First-principles data

Pd3Te8 (R-3), under uniaxial strain of +2.4% in the [0001] direction
functional: DFT-PBEsol
density of states within about 0.4 eV of the Fermi energy: 0.506 states/eV per atom
energy relative to the unstrained structure: 3.869 meV/atom
uniaxial stress (+ tensile, − compressive): 1.916 GPa

GaY2Sc2N5 (R-3m), in the unit cell of Sc2In2GaN5
functional: DFT (r2SCAN)
GH: 137.1 GPa
E_Hill: 348.1 GPa
elastic modulus C11: 428.5 GPa
elastic modulus C12: 172.6 GPa
elastic modulus C13: 150.6 GPa

Al2NaAgTe4 (I-4)
functional: DFT-PBEsol
density: 4.544 g/cm³
average distance from each atom to its closest neighbor: 2.688 Å
cell length a: 6.582 Å
c: 11.73 Å
⟨dNN⟩ (Na site, 4-fold coordination): 2.972 Å

IrMn2O4 (Imma), Imma-ordered, unlike-pair fraction 62%
functional: DFT (r2SCAN)
remark: not the ground state
density of states within about 0.4 eV of the Fermi energy: 0.415 states/eV per atom
spin polarization near EF: 42.35 %
largest local magnetic moment (spin contribution): 4.251 Bohr magnetons
ΔE relative to the Cmmm configuration: 182.6 meV/atom

Ni2Pd4Cu3In3 (P3m1), at 6 GPa
functional: DFT (r2SCAN)
relative volume change: -3.553 %

FeCuBr2I2 (P1), ε_biax = +1% in the (001) plane
functional: DFT (r2SCAN)
largest local magnetic moment (spin contribution): 3.728 Bohr magnetons
energy relative to the unstrained structure: 0.171 meV/atom
average in-plane stress (tensile positive): 0.077 GPa

RbSeO2F (P21/m)
functional: SOGGA11
remark: doubtful
mh* (harmonic average over directions): 4.656 m_0

C4H6N2Te2Ge (Pmmn), at 2 GPa
functional: r2SCAN+D3(BJ)
mean atomic volume: 13.8 Å³ per atom

Na2CsSb (R-3m)
functional: DFT (LDA)
mh* (harmonic average over directions): 0.175 m_0

Ni3Co5 (I-4m2)
functional: EAM (force field)
bulk elastic modulus: 179 GPa

C14H12Cl6Si2 (P-1)
functional: rVV10
remark: doubtful: the cell isn't fully relaxed
mean atomic volume: 13.0 Å³ per atom
expt.: volume = 13.78 Å³/atom (293 K, diffraction)

ordered Sn0.5Ge0.5O2 (I-4m2)
functional: DFT-PBEsol
mean atomic volume: 12.1 Å³ per atom